DFT results

formula; space group; case; method; remark; result; experiment
W2MoO9; Cmmm; +2.25% shear strain between [001] and [100]; GGA-PBEsol; doubtful: the gap is so narrow that the bands may be inverted; hole effective mass (harmonic mean over directions) 1.862 mₑ; -
β-Mn2V2O7; -; +3% strain along the [100] axis, no transverse cell relaxation; r²SCAN; doubtful; CBM effective mass 1.49 mₑ; -
Ta6CN2; P312, #149; -; PET-OMAD-S (machine-learned potential); -; "elastic stiffness constant C44 154.5 GPa; ν_VRH 0.284; aggregate compressional wave velocity VP 5.309 km s⁻¹; speed of sound (shear waves, polycrystal) 2.918 km s⁻¹; Debye temperature from elastic constants 409.2 K"; -
Mg3ZnO4; Pm-3m, #221; uniaxial [111] strain of +2.4%; LDA+U; -; V/N 9.3 Å³/atom; -
WMoSTe3; -; two-dimensional (2D) nanosheet; GGA-PBEsol; doubtful; conduction band minimum below the vacuum level 3.46 eV; -
orthorhombic FeB4; -; under an applied pressure of 7.5 GPa; RPBE; -; V/N 7.1 Å³/atom; FeB4 (Pnnm) at ambient pressure: volume = 7.28 Å³/atom (diffraction)
SrAgOF; P4/nmm, #129; under an applied pressure of 8 GPa; HSE06@PBE; -; calculated minimum direct energy gap 1.772 eV; -
LaNiAsO; P4/nmm; at 4 GPa; PET-OMat-S (machine-learned potential); -; V/N 16.9 Å³/atom; -